According to PBEsol, Ga3PAs2 (space group Pmm2) (+3% biaxial strain in the (100) plane) has a volume of 22.8 Å³ per atom.
According to r2SCAN, rhombohedral Mg2TiSiO6 (space group R3) ((10-10) biaxial strain, ε = -1.6%) has a volume of 9.2 Å³ per atom.
According to PBE, 2H-aluminum nitride ((0001) biaxial strain, ε = +1.5%) has a volume of 10.9 Å³ per atom. Experiment gives unstrained AlN (P63mc) a volume of 10.43 Å³/atom (diffraction).
According to PBE, orthorhombic AuCuSn2 (space group Pnnm) ((100) biaxial strain, ε = -1.5%) has a volume of 21.3 Å³ per atom.
At the PBE level, rhombohedral Ga5PAs4 (space group R3m) shows a volume of 23.1 Å³ per atom.
According to PW91, TaAs2 (space group C2/m) (-0.8% biaxial strain in the (010) plane) has a volume of 18.2 Å³ per atom.
At the PBE+U level, rhombohedral sodium yttrium oxide (NaYO2) (space group R-3m) shows a volume of 14.1 Å³ per atom. Experimentally, NaYO2 (C2/c) has a volume of 13.62 Å³/atom (diffraction).
At the PET-MAD-S 1.6 (machine-learned potential) level, orthorhombic ScGe2NbO6 (space group Amm2) ((001) biaxial strain, ε = -1%) shows a volume of 13.5 Å³ per atom.
According to PBE, orthorhombic Fe5CoB6 (space group Amm2) ((100) biaxial strain, ε = +2.4%) has a volume of 8.2 Å³ per atom.
According to PBEsol, B20 manganese monosilicide (ε_[111] = +1.6%, uniaxial) has a volume of 11.3 Å³ per atom. Experimentally, unstrained MnSi (P213) has a volume of 11.82 Å³/atom (diffraction).
According to PBEsol, Ag6GaBi (space group Pmm2) (-0.75% biaxial strain in the (001) plane) has a volume of 18.7 Å³ per atom.
At the r2SCAN level, orthorhombic Ba3HfTi2O9 (space group Cmm2) shows a volume of 13.5 Å³ per atom.